{"compound": "GaB3As3P", "space_group": "P3m1", "method": "SCAN", "mean density of states in a window of roughly ±0.2 eV centred on EF [states/eV per atom]": 0.108}
{"compound": "Sb2Se2Te", "space_group": "R3m", "system": "-2% uniaxial strain along [0001]", "method": "r2SCAN+D3(BJ)", "length of lattice vector a [angstrom]": 4.129, "c [angstrom]": 28.94, "D_calc [g/cm³]": 6.168, "average distance from each atom to its closest neighbor [angstrom]": 2.903, "shortest Se nearest-neighbour distance [angstrom]": 2.813, "maximum distance from Se to its first-shell neighbors [angstrom]": 3.012, "measured": "unstrained Sb2Se2Te (R3m): a = 4.112, c = 29.495 Å (diffraction)"}
{"compound": "BeHg3TeS3", "space_group": "R3m", "method": "HSE06 hybrid DFT", "calculated smallest direct gap [eV]": 1.271}
{"compound": "Ti5Cu3", "space_group": "P-4m2", "method": "EAM (force field)", "remark": "doubtful: it relaxed to a cell whose proportions differ from the given one's by over 8%; without LO-TO splitting", "top zone-centre optical mode [cm^-1]": 448}
{"compound": "FeCoAl2", "space_group": "Fm-3m", "system": "at 15 GPa", "method": "HSE12", "calculated energy band gap [eV]": 0.00}
{"compound": "Ca4GeS5", "space_group": "I4", "system": "on the lattice of Ca4GeSe5", "method": "r2SCAN meta-GGA", "calculated energy band gap [eV]": 2.98}
{"compound": "Al4BP5", "space_group": "R3m", "method": "r2SCAN meta-GGA", "calculated energy band gap [eV]": 1.38}
{"compound": "Cd2Ni3Si", "space_group": "R-3m", "method": "HSE06 hybrid DFT", "volume [Å3/atom]": 13.6}